Calculations on potassium fluoride (KF) (space group Fm-3m, No. 225) (+1% uniaxial deformation along [001]) with PBEsol yield an average volume per atom of 19 Å³ per atom. In experiments on unstrained KF (Fm-3m), the volume is 19.11 Å³/atom (diffraction). Calculations on HgCdSeTe (space group R3m, No. 160) with Stillinger-Weber (force field) yield an average volume per atom of 31 Å³ per atom. Calculations on TiNbAlC (space group P-3m1, No. 164) with r2SCAN yield an average volume per atom of 14 Å³ per atom. Calculations on delta-molybdenum mononitride (space group P63mc, No. 186) ((0001) in-plane biaxial strain of +0.8%) with r2SCAN yield an average volume per atom of 10 Å³ per atom. Measurements on unstrained MoN (P63mc) find a volume of 10.01 Å³/atom (diffraction). Calculations on Zn2HfSnN4 (space group Pc, No. 7) with PET-OMat-S (machine-learned potential) yield an average volume per atom of 14 Å³ per atom. Calculations on InAlN2 (space group P3m1, No. 156) (-0.5% uniaxial deformation along [0001]) with PBEsol yield an average volume per atom of 13 Å³ per atom. With r²SCAN+rVV10, we obtain for CuO (space group P63/mmc) (at 2 GPa) an average volume per atom of 12 Å³ per atom. Experiment gives CuO (C2/c) at ambient pressure a volume of 10.13 Å³/atom (diffraction). Calculations on RuFeNiAl (space group F-43m, No. 216) (-1.6% uniaxial deformation along [111]) with MACE-MPA-0 (machine-learned potential) yield an average volume per atom of 13 Å³ per atom. Calculations on Ba3MgSn4O12 (space group Pmm2, No. 25) with PBE (remark: doubtful: the cell isn't fully relaxed) yield an average volume per atom of 15 Å³ per atom. Calculations on Zn2GaAl3O8 (space group Cm, No. 8) with MACE-MPA-0 (machine-learned potential) yield an average volume per atom of 10 Å³ per atom. With PBEsol, we obtain for Pt (space group Fm-3m) an average volume per atom of 15 Å³ per atom. As measured, it has a volume of 15.08 Å³/atom (diffraction). With MEAM (force field), we obtain for 4H-SiC (space group P63mc) (at 15 GPa) an average volume per atom of 10 Å³ per atom. In experiments on SiC (R3m) at ambient pressure, the volume is 10.35 Å³/atom (diffraction). Calculations on LaAg2Al3 (space group P6/mmm) with MACE-MPA-0 (machine-learned potential) yield an average volume per atom of 20 Å³ per atom. With SevenNet-l3i5 (machine-learned potential), we obtain for NbTeF2 (space group P4/mmm, No. 123) an average volume per atom of 23 Å³ per atom. Calculations on Sr2RuNbO6 (space group I4/m, No. 87) (-1% uniaxial deformation along [110]) with PBEsol yield an average volume per atom of 12 Å³ per atom. Calculations on Ge3Si3N8 (space group C2) (-1.2% uniaxial strain along [001]) with LDA yield an average volume per atom of 10 Å³ per atom. Calculations on Sr2TiNbO6 (space group P4/mmm, No. 123) (+1.5% uniaxial deformation along [100]) with PET-MAD-S 1.6 (machine-learned potential) yield an average volume per atom of 13 Å³ per atom. Calculations on TiVSi4 (space group F222, No. 22) ((100) in-plane biaxial strain of -2.4%) with PBE yield an average volume per atom of 13 Å³ per atom. With GFN1-xTB (tight binding), we obtain for NbWMo2S8 (space group Pmm2, No. 25) (-2% uniaxial deformation along [010]) an average volume per atom of 17 Å³ per atom. With r2SCAN, we obtain for C15 CaPt2 (space group Fd-3m, No. 227) (under 1.5 GPa pressure) an average volume per atom of 19 Å³ per atom. Calculations on Ti2Rh5Cu2Al5 (space group P4mm) with SevenNet-l3i5 (machine-learned potential) yield an average volume per atom of 14 Å³ per atom. With PBE, we obtain for NiAs-type rhodium monotelluride an average volume per atom of 21 Å³ per atom. When RhTe (P63/mmc) is measured, the volume is 19.51 Å³/atom (diffraction). With PBE, we obtain for YSc2N3 (space group I4/mmm) an average volume per atom of 13 Å³ per atom. With PBE+D3, we obtain for MgAg2In (space group Fm-3m, No. 225) (-4.5% uniaxial deformation along [111]) an average volume per atom of 19 Å³ per atom. Calculations on NaAlTe2 (space group Amm2, No. 38) with r²SCAN+D3(BJ)-ATM yield an average volume per atom of 28 Å³ per atom. With MACE-MPA-0 (machine-learned potential), we obtain for HfMoNbN3 (space group Imm2) (at 16 GPa) an average volume per atom of 11 Å³ per atom. With PBE, we obtain for β-brass (CuZn) (under 10 GPa pressure) an average volume per atom of 12 Å³ per atom. Measurements on CuZn (Pm-3m) at ambient pressure find a volume of 12.77 Å³/atom (diffraction). With PET-OMat-S (machine-learned potential), we obtain for Cd3Hg2S2Te3 (space group Cm) (-1.5% biaxial strain in the (001) plane) an average volume per atom of 32 Å³ per atom. Calculations on Ba2CuO2Te (space group P4/mmm, No. 123) (+0.5% uniaxial deformation along [001]) with PET-OMat-S (machine-learned potential) yield an average volume per atom of 23 Å³ per atom. With PBE, we obtain for In6PAs2Sb3 (space group Cm) (+0.5% biaxial strain in the (100) plane) an average volume per atom of 27 Å³ per atom. With rev-vdW-DF2, we obtain for manganese thiophosphate (MnPS3) (space group C2/m, No. 12) ((001) in-plane biaxial strain of +3%) an average volume per atom of 21 Å³ per atom. Calculations on Si8C5Ge3 (space group Pm, No. 6) (under 10 GPa pressure) with r2SCAN yield an average volume per atom of 13 Å³ per atom.